DFT results

According to r2SCAN+rVV10, Co2(HPO2S)(HPO3)·2H2O (Pca21) has an enthalpy of formation of -1.3 eV/atom.
At the r2SCAN level, Nb6Ta5Hf (Immm, no. 71) shows a V/N of 18 Å³ per atom.
At the r2SCAN level, AlZnPt2 (3 3 1) (Fm-3m, no. 225) shows a work function φ of 4.8 eV.
At the r2SCAN level, ZrFe5Si3 (P4/mmm) shows a largest site-resolved magnetic moment of 2.57 Bohr magnetons, a magnetization of 0.00 T, an unsigned degree of spin polarisation at EF of 0.00 % and an energy change from FM to the most stable non-FM ordering of -6 meV per magnetic atom.
According to r2SCAN, InRhLi2 (F-43m, no. 216) has a modulus of rigidity of 27 GPa and a Young's modulus (Y) of 72 GPa.
According to r2SCAN+rVV10, MnGa3N20O56 (1 0 -1) (P1, no. 1) (remark: perhaps lowered by a distortion) has a γ_surf of 0.2 J/m^2.
According to r2SCAN, NiSrN (P42/mmc, no. 131) has an enthalpy of formation of -0.6 eV/atom.
According to HSE06, FeCoBi2O6 (P4mm, no. 99) has a theoretical Eg^dir of 3.12 eV.
At the r2SCAN level, a neutral O vacancy in La4Ti9Si4O30 (C2/m) (O-rich) shows a formation energy E_f of 5.6 eV.
At the r2SCAN level, Mo3Ti2Si3 (2 3 1) (I4/m, no. 87) shows a work function φ of 4.2 eV.
At the r2SCAN+rVV10 level, Zr4AlN3 (10-10) (P63/mmc, no. 194) shows a γ_surf of 2.1 J/m^2.
According to HSE06, NaGaO2 (Pna21) has a theoretical band gap of 4.7 eV.
At the r2SCAN level, AuPd4B (1 1 -2) (C2/m, no. 12) shows a γ_surf of 1.6 J/m^2.
At the r2SCAN level, RuMg3Pr (P21/m, no. 11) (NSP calculation) shows a calculated density of 4.55 g cm⁻³ and a DOS(EF) of 0.663 per eV per atom.
At the r2SCAN+rVV10 level, Ca2CuGa (Pmc21) shows a magnetic moment per atom of 0.0 μ_B/atom.
According to PBEsol, the (221) surface of MgPt3 (Pm-3m) has a work function φ of 4.7 eV.
According to r2SCAN, Ni21Ti2B6 (1 1 1) (Fm-3m, no. 225) (alternate slab termination) has a γ_surf of 2.5 J/m^2.
At the derived from HSE06, and from the study of doping limits (r2SCAN+rVV10, against HSE06's band edges) level, ZnInAlS4 (P21/m) shows a width of the Fermi-level window between the doping limits of 1.20 eV.
At the HSE06 level, ordered ZnTe0.8S0.2 (Imm2, no. 44) shows a theoretical Eg^dir of 2.00 eV and a theoretical band gap with SOC of 1.80 eV.
At the band alignment in G0W0 (on r2SCAN's bands) level, the (10-10) surface of wurtzite GaAs (P63mc) shows a G₀W₀ ionisation potential (IP) of 5.66 eV and an EA (G0W0, most stable surface) of 4.11 eV. In the lab, GaAs (F-43m) shows an ionisation energy of 5.56 eV. In the lab, GaAs (cubic, F-43m) shows an electron affinity of 4.07 eV.
At the HSEsol level, In15MnTe8S16 (Cm, no. 8) shows a magnetic moment per atom of 0.1 μ_B/atom.
According to r2SCAN, the (11-21) surface of Ca3Au2Pb3 (P-62m) has a ΔE_ads of undissociated CH4 at the r²SCAN level of -0.17 eV.
At the r2SCAN level, IrMg2Gd (1 3 0) (Cmcm, no. 63) shows a γ_surf of 1.0 J/m^2.
At the r2SCAN level, UCa4K2Si4O16 (P-1, no. 2) shows a calculated density of 3.59 g cm⁻³, an energy above the convex hull of competing phases of 3 meV atom⁻¹ and an E_coh per atom of 6.12 eV/atom.
At the r2SCAN level, Pt3DySi2 (C2/m, no. 12) shows an enthalpy of formation of -1.1 eV/atom.
At the r2SCAN level, germanium oxide (GeO2) (P-31m, no. 162) shows a bulk modulus K of 256 GPa. In the lab, GeO2 (rutile, P42/mnm) shows a bulk modulus of 265 GPa.
According to the study of a defect in DD-RSH-CAM (with r2SCAN+rVV10's lattice and size correction), a Te-on-Al antisite defect (Te_Al) in beta-aluminium telluride (P21/c, no. 14) has a donor level below the CBM (DD-RSH-CAM) of 1.84 eV, a DD-RSH-CAM acceptor transition level of the defect relative to the valence band maximum of 1.17 eV and a depth of the deepest CTL from the closest band edge (DD-RSH-CAM functional) of 1.17 eV.
At the r2SCAN level, Sc3AsS (Pnma, no. 62) shows an elongation of the Wulff shape of 1.09, a degree of flatness of the equilibrium particle shape of 1.199, a relative area of the most exposed facet family in the Wulff construction of 22 %, an area-weighted mean surface energy from the Wulff construction of 1.03 J/m^2, an energy of formation for a particle 5 nanometres in size of -1.324 eV/atom and a Wadell sphericity of the Wulff polyhedron of 0.94.
According to r2SCAN+rVV10, white tin (elemental tin) has an enthalpy of formation of 0.1 eV/atom. Experiment gives Sn (grey tin, Fd-3m) a formation enthalpy of -2.09 kJ/mol, or -0.0217 eV/atom (298 K, relative to white tin).
According to r2SCAN, Al4W11 (1 -1 0) (P-1, no. 2) has a work function φ of 4.5 eV.
At the r2SCAN level, CuCsO (Cmcm, no. 63) shows a V/N of 26 Å³ per atom. Experimentally, it has a volume of 25.60 Å³/atom (diffraction).
According to r2SCAN+rVV10, tristrontium tellurate (Sr3TeO6) (P21/c, no. 14) has a bulk modulus K of 117 GPa.